{"compound": "HfVCN", "space_group": "R3m, no. 160", "system": "-0.75% uniaxial strain along [1-100]", "method": "r2SCAN", "cell parameter a [angstrom]": 3.080, "cell length c [angstrom]": 15.06, "calculated density [g/cm3]": 10.23, "average nearest-neighbour interatomic distance [angstrom]": 2.142, "minimum distance from V to its nearest neighbors [angstrom]": 2.094, "longest V–X distance (X = first-shell neighbor) [angstrom]": 2.178}
{"compound": "yttrium pentaphosphide", "space_group": "P21/m, no. 11", "system": "+1% uniaxial strain along [100]", "method": "HSE06", "cell parameter a [angstrom]": 4.994, "cell parameter along the b axis [angstrom]": 9.356, "cell length c [angstrom]": 5.326, "calculated density [g/cm3]": 3.327, "average nearest-neighbour interatomic distance [angstrom]": 2.290, "minimum distance from P to its nearest neighbors [angstrom]": 2.153}
{"compound": "CuPtNi2Al2", "space_group": "Amm2", "system": "+0.8% uniaxial strain along [001]", "method": "r2SCAN", "cell parameter a [angstrom]": 3.595, "cell parameter along the b axis [angstrom]": 3.726, "cell length c [angstrom]": 11.19, "calculated density [g/cm3]": 9.527, "average nearest-neighbour interatomic distance [angstrom]": 2.532, "minimum distance from Cu to its nearest neighbors [angstrom]": 2.549}
{"compound": "3R-copper aluminum oxide", "method": "HSE06", "cell parameter a [angstrom]": 2.852, "cell length c [angstrom]": 16.95, "calculated density [g/cm3]": 5.111, "average nearest-neighbour interatomic distance [angstrom]": 1.875, "minimum distance from Cu to its nearest neighbors [angstrom]": 1.865, "longest Cu–X distance (X = first-shell neighbor) [angstrom]": 1.865, "measured": "a = 2.857, c = 16.939 Å (delafossite), density 5.104 g/cm³ (rhombohedral, X-ray)"}
{"compound": "Sc6WO12", "space_group": "R-3", "system": "at 4.5 GPa", "method": "r2SCAN", "cell parameter a [angstrom]": 9.193, "cell length c [angstrom]": 8.690, "calculated density [g/cm3]": 5.056, "average nearest-neighbour interatomic distance [angstrom]": 1.988, "minimum distance from O to its nearest neighbors [angstrom]": 1.919, "longest O–X distance (X = first-shell neighbor) [angstrom]": 2.199, "measured": "Sc6WO12 (R-3) at ambient pressure: a = 9.326, c = 8.826 Å (diffraction)"}
{"compound": "Ru6Mn3CrNb2", "space_group": "C2/m, no. 12", "method": "PBEsol", "cell parameter a [angstrom]": 8.607, "cell parameter along the b axis [angstrom]": 5.976, "cell length c [angstrom]": 6.727, "calculated density [g/cm3]": 10.12, "average nearest-neighbour interatomic distance [angstrom]": 2.592, "conventional-cell β [degrees]": 106.9}
{"compound": "PtNiCu2Al6", "space_group": "P3m1", "method": "r2SCAN", "cell parameter a [angstrom]": 4.136, "cell length c [angstrom]": 9.918, "calculated density [g/cm3]": 6.134, "average nearest-neighbour interatomic distance [angstrom]": 2.435, "minimum distance from Pt to its nearest neighbors [angstrom]": 2.489, "longest Pt–X distance (X = first-shell neighbor) [angstrom]": 2.854}
{"compound": "NiMnN2", "space_group": "I-42d, no. 122", "method": "r2SCAN", "cell parameter a [angstrom]": 4.281, "cell length c [angstrom]": 8.442, "calculated density [g/cm3]": 6.082, "average nearest-neighbour interatomic distance [angstrom]": 1.817}
{"compound": "NiPd4Co3", "space_group": "Pmm2, no. 25", "system": "-0.5% uniaxial strain along [010]", "method": "PBEsol", "cell parameter a [angstrom]": 2.656, "cell parameter along the b axis [angstrom]": 4.209, "cell length c [angstrom]": 9.068, "calculated density [g/cm3]": 10.83, "average nearest-neighbour interatomic distance [angstrom]": 2.563, "minimum distance from Pd to its nearest neighbors [angstrom]": 2.556}
{"compound": "Nb7Ta", "space_group": "I4/mmm, no. 139", "method": "PBEsol", "cell parameter a [angstrom]": 4.622, "cell length c [angstrom]": 13.12, "calculated density [g/cm3]": 9.845, "average nearest-neighbour interatomic distance [angstrom]": 2.826}
{"compound": "Cr2Ti3C2N3", "space_group": "I4mm, no. 107", "system": "at 12 GPa", "method": "PBEsol", "cell parameter a [angstrom]": 2.908, "cell length c [angstrom]": 20.61, "calculated density [g/cm3]": 5.973, "average nearest-neighbour interatomic distance [angstrom]": 2.030, "minimum distance from Ti to its nearest neighbors [angstrom]": 2.040, "longest Ti–X distance (X = first-shell neighbor) [angstrom]": 2.125}
{"compound": "Ga3AlZn4Ca2", "space_group": "C222, no. 21", "method": "PBEsol", "remark": "doubtful: the k-mesh, or the interpolation on it, may be too coarse", "cell parameter a [angstrom]": 5.725, "cell length c [angstrom]": 5.759}
{"compound": "rock salt cadmium sulfide", "method": "HSE06", "cell parameter a [angstrom]": 5.459, "calculated density [g/cm3]": 5.899, "average nearest-neighbour interatomic distance [angstrom]": 2.729, "minimum distance from S to its nearest neighbors [angstrom]": 2.729, "longest S–X distance (X = first-shell neighbor) [angstrom]": 2.729, "measured": "a = 5.464 Å (powder); CdS (hexagonal, P63mc): density 4.8 g/cm³"}
{"compound": "GaIr4Mn3", "space_group": "Pmmm, no. 47", "method": "PBEsol", "remark": "doubtful", "cell parameter a [angstrom]": 3.564, "cell parameter along the b axis [angstrom]": 3.849, "cell length c [angstrom]": 7.700, "calculated density [g/cm3]": 15.77, "average nearest-neighbour interatomic distance [angstrom]": 2.590, "minimum distance from Ga to its nearest neighbors [angstrom]": 2.623}
{"compound": "AuCaP", "space_group": "P63/mmc, no. 194", "method": "r2SCAN", "cell parameter a [angstrom]": 4.261, "cell length c [angstrom]": 7.951, "calculated density [g/cm3]": 7.120, "average nearest-neighbour interatomic distance [angstrom]": 2.694, "measured": "a = 4.245, c = 7.87 Å (diffraction)"}
{"compound": "Ru3Mo", "space_group": "Pmm2, no. 25", "system": "-1% uniaxial strain along [010]", "method": "r2SCAN", "cell parameter a [angstrom]": 2.757, "cell parameter along the b axis [angstrom]": 4.289, "cell length c [angstrom]": 4.729, "calculated density [g/cm3]": 11.86, "average nearest-neighbour interatomic distance [angstrom]": 2.661, "minimum distance from Ru to its nearest neighbors [angstrom]": 2.651}
{"compound": "PdNiHf8", "space_group": "P4/mmm, no. 123", "system": "+2% uniaxial strain along [110]", "method": "r2SCAN", "cell parameter a [angstrom]": 3.200, "cell length c [angstrom]": 19.68, "calculated density [g/cm3]": 13.13, "average nearest-neighbour interatomic distance [angstrom]": 2.902, "minimum distance from Hf to its nearest neighbors [angstrom]": 2.738, "longest Hf–X distance (X = first-shell neighbor) [angstrom]": 3.539}
{"compound": "ReMoW2Se8", "space_group": "Imm2, no. 44", "system": "+3% biaxial strain in the (010) plane", "method": "r2SCAN+D3(BJ)", "cell parameter a [angstrom]": 3.381, "cell parameter along the b axis [angstrom]": 25.66, "cell length c [angstrom]": 5.902, "calculated density [g/cm3]": 8.312, "average nearest-neighbour interatomic distance [angstrom]": 2.529, "minimum distance from Se to its nearest neighbors [angstrom]": 2.492}
{"compound": "Zn2CuCaSe4", "space_group": "I-42m, no. 121", "system": "-1.2% uniaxial strain along [110]", "method": "r2SCAN", "cell parameter a [angstrom]": 5.743, "cell length c [angstrom]": 12.07, "calculated density [g/cm3]": 4.591, "average nearest-neighbour interatomic distance [angstrom]": 2.477, "minimum distance from Cu to its nearest neighbors [angstrom]": 2.414, "longest Cu–X distance (X = first-shell neighbor) [angstrom]": 2.421}
{"compound": "lanthanum tantalate", "space_group": "I41/a, no. 88", "system": "at 20 GPa", "method": "r2SCAN", "cell parameter a [angstrom]": 5.236, "cell length c [angstrom]": 10.79, "calculated density [g/cm3]": 8.616, "average nearest-neighbour interatomic distance [angstrom]": 1.955, "minimum distance from La to its nearest neighbors [angstrom]": 2.389, "longest La–X distance (X = first-shell neighbor) [angstrom]": 2.396}
{"compound": "In2AuPd", "space_group": "P-3m1, no. 164", "method": "r2SCAN", "cell parameter a [angstrom]": 4.237, "cell length c [angstrom]": 5.493, "calculated density [g/cm3]": 10.36, "average nearest-neighbour interatomic distance [angstrom]": 2.754}
{"compound": "Sn3Ag4Au2", "space_group": "P-1, no. 2", "method": "PBEsol", "cell parameter a [angstrom]": 4.966, "cell parameter along the b axis [angstrom]": 4.978, "cell length c [angstrom]": 8.448, "calculated density [g/cm3]": 11.08, "average nearest-neighbour interatomic distance [angstrom]": 2.841}
{"compound": "Sn4S5Se2Te", "space_group": "P3m1, no. 156", "method": "r2SCAN+D3(BJ)", "cell parameter a [angstrom]": 3.751, "cell length c [angstrom]": 24.51, "calculated density [g/cm3]": 5.121, "average nearest-neighbour interatomic distance [angstrom]": 2.637, "minimum distance from Sn to its nearest neighbors [angstrom]": 2.594, "longest Sn–X distance (X = first-shell neighbor) [angstrom]": 2.883}
{"compound": "Ga2CdPtBa", "space_group": "I-4m2, no. 119", "system": "-1.5% uniaxial strain along [110]", "method": "r2SCAN", "cell parameter a [angstrom]": 4.579, "cell length c [angstrom]": 10.98, "calculated density [g/cm3]": 8.427, "average nearest-neighbour interatomic distance [angstrom]": 2.817, "minimum distance from Ba to its nearest neighbors [angstrom]": 3.507, "longest Ba–X distance (X = first-shell neighbor) [angstrom]": 3.575}